DFT results

Crystal & Space group & observed & Method & Energy of formation [eV per atom] \\
\hline
AlN₂Ti₄ & Cmcm, #63 & - & r²SCAN & -1.29 \\
wurtzite aluminium antimonide & - & AlSb (F-43m): formation enthalpy = -50.4 kJ/mol (298 K, tabulated standard enthalpy) & r2SCAN+rVV10 & -0.23 \\
Mo₄O₁₉Sr₇ & C2/m, #12 & - & HSEsol & -2.67 \\
AgCeOP & R-3m, #166 & - & r2SCAN+rVV10 & -1.84 \\
O₆Sn₃W & C2/c, #15 & - & r2SCAN+rVV10 & -1.80 \\
PtSbTe & P2₁3, #198 & - & r²SCAN & -0.43 \\
AlCNSi & Pca2₁, #29 & - & HSE & -0.84 \\
Pd₂SbTe & P-6m2, #187 & - & r²SCAN & -0.40 \\
Cu8In & I4/mmm & - & r²SCAN & 0.02 \\
InS₃Y & P2₁/m, #11 & - & r2SCAN+rVV10 & -1.53 \\
alpha-cadmium monouranate & - & - & HSE & -2.54 \\
BCdRh₃ & Pm-3m, #221 & - & r²SCAN & -0.23 \\
InLa₂Te & R-3m, #166 & - & r²SCAN & -1.17 \\
Pd₇Se₄ & P2₁2₁2, #18 & - & r2SCAN+rVV10 & -0.30 \\
CoTi2O5 & Cmcm & - & r2SCAN+U & -2.81 \\
PtRhTe3 & R-3m & - & r2SCAN+D4 & -0.34 \\